DFT results

At the r2SCAN meta-GGA level, LuCo3B2 (P6/mmm) shows a bulk modulus B$_0$ of 221 GPa.
According to r²SCAN+U, Y$_2$NiGeO$_6$ (P2$_1$/c) has a bulk modulus B$_0$ of 193 GPa.
According to r2SCAN meta-GGA, the Y-Mg-Tl compound YMgTl (P$\bar{6}$2m) has a bulk modulus B$_0$ of 60 GPa.
At the r2SCAN meta-GGA level, the Fe-Al compound Fe$_4$Al$_{13}$ (C2/m) shows a bulk modulus B$_0$ of 119 GPa.
At the r2SCAN meta-GGA level, Zr2Pt3Al5 (Cmc21) shows a bulk modulus B$_0$ of 150 GPa.
At the r2SCAN meta-GGA level, the Y-Pd-Cu-Al compound Y$_2$PdCuAl$_4$ (Amm2) shows a bulk modulus B$_0$ of 94 GPa.
According to r²SCAN+rVV10, the Ba-In-Bi compound Ba$_3$In$_4$Bi$_4$ (Immm) has a bulk modulus B$_0$ of 34 GPa.
At the r²SCAN+rVV10 level, C$_{10}$H$_{10}$Br$_2$N$_2$O$_3$ (P$\bar{1}$) shows a bulk modulus B$_0$ of 12 GPa.
At the r²SCAN+rVV10 level, BaZnTiSe$_4$ (barium zinc titanium selenide) (P4/nbm) shows a bulk modulus B$_0$ of 32 GPa.
At the r2SCAN meta-GGA level, TiNiCuAl (F-43m) shows a bulk modulus B$_0$ of 166 GPa.
At the r2SCAN meta-GGA level, the La-Au-Ga compound La$_2$AuGa$_{10}$ (I4/mmm) shows a bulk modulus B$_0$ of 79 GPa.
At the r2SCAN meta-GGA level, the Eu-Pb compound EuPb$_3$ (Pm$\bar{3}$m) shows a bulk modulus B$_0$ of 43 GPa.
At the r2SCAN meta-GGA level, the La-Co-Ag compound La$_4$Co$_2$Ag (Cmcm) shows a bulk modulus B$_0$ of 42 GPa.
According to r2SCAN meta-GGA, the Zr-Nb-Mn compound Zr$_2$NbMn$_9$ (R$\bar{3}$m) has a bulk modulus B$_0$ of 83 GPa.
According to r2SCAN meta-GGA, Sr$_2$CoCuP$_2$ (strontium cobalt copper phosphide) (P$\bar{6}$m2) has a bulk modulus B$_0$ of 68 GPa.
According to r2SCAN meta-GGA, Na2Mo2O7 (Cmce) has a bulk modulus B$_0$ of 51 GPa.
According to r2SCAN meta-GGA, the Sr-Pt-Cu compound Sr$_4$Pt$_2$Cu (R$\bar{3}$m) has a bulk modulus B$_0$ of 40 GPa.
At the r²SCAN+U+rVV10 level, CoO$_2$ (cobalt oxide) (C2/m) shows a bulk modulus B$_0$ of 81 GPa.
According to r²SCAN+rVV10, RbGeTaS$_5$ (P$\bar{1}$) has a bulk modulus B$_0$ of 24 GPa.
At the r2SCAN meta-GGA level, KBe$_2$(BO$_3$)F$_2$ (R32) shows a bulk modulus B$_0$ of 54 GPa. Measurements on it find a bulk modulus of 32 GPa (synchrotron powder XRD to 9.7 GPa).
According to r²SCAN+U, Mn(SO$_4$)$_2$ (R3) has a bulk modulus B$_0$ of 50 GPa.
At the r²SCAN+rVV10 level, HgGeS (Pmmn) shows a bulk modulus B$_0$ of 26 GPa.
According to r2SCAN meta-GGA, the Mn-Fe-Al compound MnFeAl$_2$ (Pmmm) has a bulk modulus B$_0$ of 116 GPa.
According to r²SCAN+rVV10, C8H5FeNO2S (P21/m) has a bulk modulus B$_0$ of 12 GPa.
According to r2SCAN meta-GGA, the Zr-Au-Zn compound ZrAuZn (P6$_3$/mmc) has a bulk modulus B$_0$ of 133 GPa.
At the r2SCAN meta-GGA level, BaIrO4 (P-1) shows a bulk modulus B$_0$ of 66 GPa.
According to r²SCAN+rVV10, YScTe$_3$ (yttrium scandium telluride) (P2$_1$/m) has a bulk modulus B$_0$ of 36 GPa.
At the r2SCAN meta-GGA level, GdFeC$_2$ (gadolinium iron carbide) (Amm2) shows a bulk modulus B$_0$ of 147 GPa.
According to r2SCAN meta-GGA, Rb$_3$PuO$_4$(OH)$_2$·H$_2$O (P2$_1$/c) has a bulk modulus B$_0$ of 29 GPa.
According to r2SCAN meta-GGA, Nb3BAs (Cmcm) has a bulk modulus B$_0$ of 199 GPa.
According to r2SCAN meta-GGA, the V-Pd-Al compound V$_2$Pd$_8$Al (C2/m) has a bulk modulus B$_0$ of 175 GPa.
According to r²SCAN+rVV10, La5S6 (C2/m) has a bulk modulus B$_0$ of 67 GPa.